DFT results

CsRbH2 [P4/mmm]; r2SCAN; computed smallest direct gap: 3.40 eV
PbZnGeSe₄ [I222]; r2SCAN; computed smallest direct gap: 2.07 eV
GeCl₂ [Pnma]; HSE06; computed smallest direct gap: 3.98 eV
Li₂BaP₂ [I4/mmm]; HSE06; computed smallest direct gap: 0.89 eV
AgI [P-3m1]; HSE06; computed smallest direct gap: 2.56 eV [observed: AgI (P63mc): band gap 2.8 eV]
Ra₂ZrSe₄ [I4/mmm]; r2SCAN; computed smallest direct gap: 0.82 eV
TlAlS2 [I-4m2]; HSE06; computed smallest direct gap: 3.02 eV
RaBrF [P4/nmm]; HSE06; computed smallest direct gap: 6.01 eV
Ca₃SnGe₂Te₆ [Pm]; HSE06; computed smallest direct gap: 1.11 eV
MnGeAs2 [I-42d]; HSE06; computed smallest direct gap: 1.93 eV
PdGeO₃ [Pmma]; HSE06; computed smallest direct gap: 3.07 eV
Ba₂TiSiO₆ [Cm]; r²SCAN+rVV10; computed smallest direct gap: 4.31 eV
SrSiTeO₆ [P312]; HSE06; computed smallest direct gap: 5.61 eV
LaBi₃S₆ [Pmc2₁]; HSE06; computed smallest direct gap: 2.15 eV; computed band gap with SOC: 1.58 eV
LiBaLuS₃ [Cmcm]; HSE06+D3; computed smallest direct gap: 2.82 eV; mass density: 5.30 g/cm^3
ICl3 [P-1]; HSE06; computed smallest direct gap: 2.65 eV
BiTeCl [Pnma]; HSE06; computed smallest direct gap: 1.93 eV [observed: BiTeCl (P63mc): band gap 0.77 eV (an absorption edge that doping may raise slightly, at 5 K, by infrared transmission, on thin flakes)]
orthorhombic Lu₂Mo₃O₁₂; HSE06; computed smallest direct gap: 5.55 eV
vacancy-ordered double perovskite K₂PdCl₆; HSE06; computed smallest direct gap: 2.18 eV
CaZnSbH [P4/nmm]; r2SCAN; computed smallest direct gap: 0.32 eV
CdInSbTe [R3m]; r²SCAN+rVV10; computed smallest direct gap: 0.50 eV
Pb3V2O8 [C2/c]; HSE06; computed smallest direct gap: 4.13 eV; computed band gap with SOC: 3.94 eV
AlSiCN [P3m1]; HSE06; computed smallest direct gap: 5.40 eV
BaPbAlTaO₆ [F-43m]; HSE06; computed smallest direct gap: 5.15 eV; computed band gap with SOC: 4.27 eV